Task: estimate the DFT (r2SCAN) result for oxygen-site fluorine (next to 3 Hf and 3 Zr) in Hf3 O4 Zr9 (R32) (sublattice concentration 1/8).
Answer: average DOS within approximately ±0.4 eV of the Fermi level 0.550 states/eV per atom

Task: estimate the DFT-PBEsol result for a film with its surfaces parallel to the (10-10) planes of Cu3 Ga2 Pd4 (thickness: approx. 7 Å, indexing: ordered cell, substitution: Mn for outermost Cu) (remark: doubtful).
Answer: degree of spin polarisation around E_F -7.31 %

Task: estimate the rev-vdW-DF2 result for ZrTi3Se12 (Cm).
Answer: volume 22 Å^3/atom

Q: What does DFT (r2SCAN) give for chlorine-site bromine in CdC₄N₂H₄Cl₂ (C2/m) (sublattice concentration 1/4)?
A: The lattice parameter along the a axis is 12.19 Å, the unit-cell edge length b is 7.582 Å, the c-axis length is 3.814 Å, the average bond length at the dopant site (6 nearest neighbors) is 2.879 Å and the change in cell volume per atom is 2.724 %.

Q: What does HSE06@PBE give for a sheet of Hf2ZrSe6 (C2/m) (2 layers)?
A: The E_vac − E_CBM is 4.7 eV.

Task: estimate the r2SCAN-L result for Hg1 Te3 Zn2 (Cc) (remark: doubtful: it includes the strain energy of another functional's geometry).
Answer: ΔE_f -0.4 eV/atom

Task: estimate the hybrid DFT (HSE06) result for cubic Zr2C (Fd-3m).
Answer: computed band gap 0.0 eV

Q: What does DFT (r2SCAN) give for the (11-20) surface of K6AsBi (P-6m2) (5.9 Å film)?
A: The E_vac − E_CBM is 1.8 eV.

Q: What does DFT (r2SCAN) give for neutral aluminum on the hafnium site in Al4 Hf1 Ni2 Y1 (Amm2) (32-atom simulation cell, with respect to the elemental phases)?
A: The formation energy E_f is 1.3 eV.

Q: What does DFT (r2SCAN) give for the (101) surface of WNi4 (I4/m) (11.9 Å film)?
A: The average DOS within approximately ±0.2 eV of the Fermi level is 0.844 states/eV per atom.

Task: estimate the DFT (r2SCAN) result for Hf2 S5 Se1 Zr1 (Cm) (remark: doubtful).
Answer: electron effective mass 0.62 m_e

Task: estimate the DFT (LDA) result for F6 Ga1 Tl1 (R-3).
Answer: computed occupied-unoccupied gap 2.686 eV

Q: What does rVV10 give for a freestanding sheet of As1 P1 (C2/m) (1 monolayer)?
A: The cleavage energy E_cl is 0.3 J/m².

Q: What does DFT (r2SCAN) give for a neutral Ti-on-Al antisite (5-fold site) in Ti2CoCu3Al2 (Pm) (32-atom cell) (remark: doubtful: a label or description may not fit the structure that was computed)?
A: The mean outward displacement of first-shell atoms from the defect site is 0.022 Å.

Q: What does DFT (LDA) give for Ge3 Ni2 Sn1 Sr2 (Cm)?
A: The computed band gap is 0.0 eV.

Task: estimate the DFT-PBEsol result for Rb4 Se1 Te1 (R-3m).
Answer: c44 6.79 GPa, Poisson's ratio from the Hill-averaged bulk and shear moduli 0.311, longitudinal sound velocity v_l (polycrystalline) 2.593 km s⁻¹, transverse wave speed c_T in a polycrystalline solid 1.359 km s⁻¹ and Debye temperature (elastic) 126.5 K

Task: estimate the HISS result for an Ag4 Ba3 La1(110) slab (P4/mmm) (5.6 Å slab).
Answer: average DOS within approximately ±0.2 eV of the Fermi level 0.693 states/eV per atom

Task: estimate the WC result for Cd1 Mg1 S2 (Pna2₁).
Answer: computed band gap 2.1 eV

Task: estimate the DFT (r2SCAN) result for Hg substituting for Al (13-fold site) in Ti6Ir7Al16 (Fm-3m) (1 in 16).
Answer: substitution energy 2.4 eV

Task: estimate the DFT (LDA) result for a neutral Ti-on-V antisite in a sheet of TiV2Se6 (27-atom cell).
Answer: work function φ 5.6 eV

Task: estimate the r2SCAN+rVV10 result for ilmenite-type calcium stannate.
Answer: computed largest spacing between adjacent energy levels near the Fermi level 3.720 eV and computed occupied-unoccupied gap 3.720 eV
Measurements on it find a band gap of 4.4 eV (powder, optical absorption).

Q: What does r2SCAN+D4 give for neutral aluminum on the gallium site (site 4 of 5) in Al3 As3 Ga5 P5 (P1) (32-atom simulation cell, with respect to the elemental phases)?
A: The formation energy E_f is -0.1 eV.

Q: What does DFT (r2SCAN) give for a neutral molybdenum vacancy (site 3 of 4) in Mo4 N8 Ru1 Ti3 (Cm) (cell size N_atoms = 32)?
A: The mean outward displacement of first-shell atoms from the defect site is 0.073 Å and the displacement d_max of the most displaced host atom is 0.273 Å.

Q: What does hybrid DFT (HSE06) give for As4 Co1 P4 Rh3 (P1)?
A: The strong-absorption edge at α = 10 × 10⁴ cm⁻¹ is 1.594 eV, the reflectance at 589 nm is 43.42 %, the refractive index at 589 nm is 4.632, the extinction coefficient κ (λ = 589 nm) is 1.014, the refractive index at 193 nm is 1.845 and the extinction coefficient κ (λ = 193 nm) is 2.519.